Simulation summary

Compound; Space group; Case; Theory; Remark; Result; experiment
HfZr2MoC4; C2/m, No. 12; (010) surface, 4.8 Å film; v2-sregTM; -; DOS near E_F (about ±0.2 eV) 0.404 states/eV per atom; -
HfTiN; C2/m, No. 12; -; SevenNet-l3i5 (machine-learned potential); without LO-TO splitting; highest-frequency Γ mode without LO–TO splitting 433 cm⁻¹; -
Al2InSb3; Cmc21, No. 36; -; r2SCAN; -; "polycrystalline transverse sound velocity 2.459 km s⁻¹; Debye temperature derived from elastic moduli 258.5 K"; -
VTeSe4; C2/m, No. 12; atomically thin sheet, 4 layers; rVV10; -; "DOS near E_F (about ±0.2 eV) 0.376 states/eV per atom; electron spin polarization in an energy window around E_F 71.71 %; maximum local spin moment 1.325 Bohr magnetons"; -
CuO; P42/mmc; P substituting for O, 25% P; LDA; -; DOS near E_F (about ±0.4 eV) 0.326 states/eV per atom; -
NiAl12; Im-3, No. 204; -; r²SCAN+rVV10; -; volume 15.8 Å³ per atom; -
clinopyroxene MgGeO3; C2/c; -; HISS; -; "calculated maximum gap around the Fermi energy 5.921 eV; calculated HOMO-LUMO energy gap ΔE_HL 5.921 eV"; MgGeO3 (Pbca): optical gap 5.68 eV (polycrystal, 295 K, diffuse reflectance)
Mo4TeSe2S5; -; atomically thin sheet; HSE06; doubtful; ionisation energy 5.78 eV; -
Ag4CuIn3; P3m1, No. 156; (11-20) surface, 4.6 Å film; LDA; doubtful; DOS near E_F (about ±0.2 eV) 0.401 states/eV per atom; -
Fe2Co3Ni3; P-4m2; Cu substituting for Fe (next to 8 Co and 4 Ni), 1 in 8; PBEsol; -; "DOS near E_F (about ±0.4 eV) 0.975 states/eV per atom; electron spin polarization in an energy window around E_F -42.85 %; cell spin magnetic moment 44.35 Bohr magnetons; maximum local spin moment 2.684 Bohr magnetons"; -
hexagonal gallium(II) telluride; -; substitutional Be on the Ga site, 1 in 16; rVV10; -; ΔE_sub 0.61 eV; -
Nb2AuC; R-3m, No. 166; neutral interstitial Nb, 28-atom cell, from the pure elements; WC; doubtful: it includes the strain energy of another functional's geometry; formation enthalpy 2.03 eV; -